First-principles data

1. magnesium beryllium telluride (MgBe₂Te₃) (No. 9): r2SCANh computed minimum direct energy gap 3.27 eV, computed band gap with SOC 2.66 eV, crystallographic density Dx 4.54 g/cm^3, E_compound − E_competing phases 46 meV per atom
2. MgCdZn2O4 (I-42m): HSE06 hybrid DFT computed minimum direct energy gap 2.48 eV, crystallographic density Dx 5.35 g/cm^3, E_compound − E_competing phases 53 meV per atom
3. Sr₃(SH)₄S (No. 5): HSE06 hybrid DFT computed minimum direct energy gap 4.64 eV, computed band gap with SOC 4.57 eV
4. CsDyBeTe3 (Cmcm): HSE06 hybrid DFT (remark: 4f levels left out) computed minimum direct energy gap 2.11 eV
5. Zn₂PN₃ (No. 36): HSE06 hybrid DFT computed minimum direct energy gap 4.97 eV
6. magnesium indium selenide (Mg₃In₂Se₆) (No. 146): HSE06 hybrid DFT computed minimum direct energy gap 2.00 eV
7. TeSe₄ (No. 9): HSE06 hybrid DFT computed minimum direct energy gap 1.17 eV [lab value: Te0.2Se0.8 (alloy, P3121): band gap 1.53 eV (film, transmittance and reflectance)]
8. Mn2VO5 (Pnma): HSE06 hybrid DFT computed minimum direct energy gap 2.71 eV, crystallographic density Dx 4.09 g/cm^3, E_compound − E_competing phases 29 meV per atom
9. rubidium tetraperoxotantalate (No. 121): HSE06 hybrid DFT computed minimum direct energy gap 5.53 eV, computed band gap with SOC 5.37 eV, crystallographic density Dx 4.51 g/cm^3, E_compound − E_competing phases 110 meV per atom
10. clinopyroxene zinc metasilicate (No. 15): HSE06 hybrid DFT computed minimum direct energy gap 5.70 eV
11. rubidium silver vanadium sulfide (Rb₂AgVS₄) (No. 70): HSE06 hybrid DFT computed minimum direct energy gap 2.50 eV
12. kesterite Cu₂ZnSiTe₄: HSE06 hybrid DFT computed minimum direct energy gap 1.48 eV [lab value: Cu2ZnSiTe4 (stannite, I-42m): band gap 1.47 eV (300 K, direct)]
13. NiTeO4 (P21/c): r2SCAN+U computed minimum direct energy gap 1.77 eV, computed band gap with SOC 1.77 eV
14. zirconium tin oxide (Zr₃SnO₈) (No. 215): HSE06 hybrid DFT computed minimum direct energy gap 5.83 eV
15. CaAg₂GeSe₄ (No. 23): HSE06 hybrid DFT computed minimum direct energy gap 0.72 eV
16. ZnTeO₄ (No. 60): r2SCAN meta-GGA computed minimum direct energy gap 1.95 eV
17. calcium selenogallate (No. 82): HSE06 hybrid DFT computed minimum direct energy gap 3.24 eV
18. CsErZnTe3 (Cmcm): HSE06 hybrid DFT (remark: 4f levels left out) computed minimum direct energy gap 2.10 eV [lab value: band gap 2.12 eV (orthorhombic, approximate)]
19. CaGe₃Se₄ (No. 6): r2SCAN+rVV10 computed minimum direct energy gap 0.72 eV
20. alpha-zinc pyrovanadate: HSE06 hybrid DFT computed minimum direct energy gap 4.36 eV, crystallographic density Dx 3.87 g/cm^3, E_compound − E_competing phases -44 meV per atom
21. Zn₂SiTe₄ (No. 121): HSE06 hybrid DFT computed minimum direct energy gap 2.36 eV
22. magnesium tetraboride (No. 62): HSE06+D3 computed minimum direct energy gap 1.21 eV, crystallographic density Dx 2.62 g/cm^3, E_compound − E_competing phases 1 meV per atom [lab value: density 2.495 g/cm³ (pycnometry)]
23. CaI2 (P-3m1): HSE06+D3 computed minimum direct energy gap 5.24 eV, crystallographic density Dx 4.27 g/cm^3, E_compound − E_competing phases -694 meV per atom [lab value: density 3.96 g/cm³ (hexagonal)]
24. strontium gallium oxide (Sr₃Ga₂O₆) (No. 148): r2SCANh computed minimum direct energy gap 4.29 eV, computed band gap with SOC 4.28 eV, crystallographic density Dx 4.67 g/cm^3, E_compound − E_competing phases 45 meV per atom